Calculated properties

orthorhombic Cu$_{2}$Rh (Cmcm, no. 63), lattice fixed to that of NiCu$_{2}$ by r2SCAN+rVV10 → density of states within about 0.2 eV of the Fermi energy 0.912 states/eV per atom
hexagonal Sn$_{2}$Sc$_{6}$As (P$\bar{6}$2m, no. 189) by DFT-PBEsol → bulk modulus 82 GPa
Cu3BiO4 (P63/mmc) by r2SCAN+D3(BJ) (remark: doubtful) → magnetic moment 0.21 μB/atom
In2Se (C2/m), +1.2% biaxial strain in the (100) plane by DFT-PBEsol → density of states within about 0.2 eV of the Fermi energy 0.160 states/eV per atom, strain energy 1.045 meV per atom, mean biaxial stress (tension positive) 0.589 GPa
monoclinic TiHf$_{2}$O (Cc, no. 9), lattice fixed to that of Hf$_{2}$ZrO by DFT-PBEsol → bulk modulus 111 GPa
tetragonal AgNbGe$_{2}$ (P4/nmm, no. 129) by DFT-r2SCAN → elastic stiffness c33 185.5 GPa, elastic stiffness c44 60.22 GPa, ν$_{VRH}$ 0.296, v$_{L}$ (polycrystal) 5.071 km s⁻¹, v$_{t}$ (polycrystal) 2.728 km s⁻¹, Debye temperature from elastic wave velocities 354.1 K
Ru5Rh3 (Im-3m), on the lattice of Ru5Co3 by PBEsol+DMFT → largest persistent d-electron local moment in the paramagnet 0.515 μB, largest equal-time local magnetic moment of any d shell 1.664 μB, quasiparticle mass renormalization 1.434
Zn2HgTe3 (P1), +2.4% uniaxial strain along [001], other dimensions held by DFT-r2SCAN → strain energy 4.049 meV per atom, uniaxial normal stress (compression negative) 1.897 GPa
orthorhombic W$_{3}$Ti$_{2}$Ta$_{3}$ (Immm, no. 71), -1.6% [001] uniaxial strain by DFT-r2SCAN → cell parameter a 3.253 Å, unit-cell edge length b 4.560 Å, lattice parameter c 18.08 Å, mass density 14.74 g cm⁻³, average nearest-neighbor distance 2.722 Å, shortest W–X distance (X in the first shell) 2.663 Å
cubic ZnNiC$_{6}$N$_{6}$ (Fm$\bar{3}$m, no. 225) by SG4 → ν$_{VRH}$ 0.392, v$_{L}$ (polycrystal) 6.546 km s⁻¹, v$_{t}$ (polycrystal) 2.762 km s⁻¹, Debye temperature from elastic wave velocities 346.9 K
AgCuIn2Te4 (I-42m) by DFT-r2SCAN → volume 32.1 Å3/atom
monoclinic Au$_{4}$HfSc (C2/m, no. 12), strained +1.5% in shear between [001] and [010] by DFT-PBEsol → density of states within about 0.2 eV of the Fermi energy 0.219 states/eV per atom, strain energy 1.448 meV per atom, shear stress 1.716 GPa
tetragonal PtMoTi$_{2}$ (P4/mmm, no. 123) by DFT-r2SCAN → volume 15.6 Å3/atom
thortveitite-type In$_{2}$Ge$_{2}$O$_{7}$, (100) biaxial strain, ε = -1.2% by DFT-HSE06 → cell parameter a 6.749 Å, unit-cell edge length b 8.740 Å, lattice parameter c 4.891 Å, mass density 5.734 g cm⁻³, lattice strain perpendicular to the (100) planes 1.172 % [experimental value: In2Ge2O7 (C2/m): a = 6.647, b = 8.773, c = 4.918 Å (300 K, X-ray diffraction, on the paper's own axes)]
hexagonal PdZr$_{3}$Hf$_{3}$Sb$_{2}$ (P$\bar{6}$2m, no. 189), (0001) biaxial strain, ε$_{∥}$ = +4.5%, ε$_{⊥}$ = 0 by DFT-r2SCAN → average nearest-neighbor distance 2.923 Å, shortest Zr–X distance (X in the first shell) 3.084 Å, d$_{max}$ from Zr to its first coordination shell 3.687 Å
tetragonal Cd$_{2}$Sn$_{2}$S$_{3}$Te (P4mm, no. 99), lattice fixed to that of Pb$_{2}$Cd$_{2}$S$_{3}$Te by DFT-PBEsol → density of states within about 0.2 eV of the Fermi energy 0.073 states/eV per atom
TiSnPtS6 (P3m1), on the lattice of ZrSnPtS6 by DFT (LDA) → calculated band-gap energy 0.27 eV
orthorhombic WMo$_{3}$Mg$_{4}$N$_{8}$ (Imm2, no. 44), (001) biaxial strain, ε = -3% by MGGAC → harmonic average of the effective mass of holes over crystal directions 0.374 mₑ
tetragonal InNiMg$_{5}$ (P4/mmm, no. 123), (001) biaxial strain, ε = +1.5% by DFT-PBEsol → volume 20.4 Å3/atom
V2Al5Fe (Cmmm), at 2.5 GPa by DFT-PBEsol → volume 13.9 Å3/atom
orthorhombic WNb$_{2}$TaTe$_{8}$ (Imm2, no. 44) by r2SCAN+rVV10 → formation energy -0.37 eV per atom
rhombohedral Fe$_{2}$Se$_{3}$ (R$\bar{3}$, no. 148), alternating spin-up and spin-down (10$\bar{1}$0) planes by DFT-r2SCAN → density of states within about 0.4 eV of the Fermi energy 0.643 states/eV per atom, highest spin magnetic moment among all atomic sites 2.750 μB
Mo6IrRh (Pm-3) by MACE-MPA-0 (machine-learned potential) → formation energy -0.07 eV per atom
tetragonal Pt$_{3}$Fe$_{2}$Mo (P4/mmm, no. 123) by EAM (force field) (remark: without LO-TO splitting) → highest Γ-point phonon frequency 225 1/cm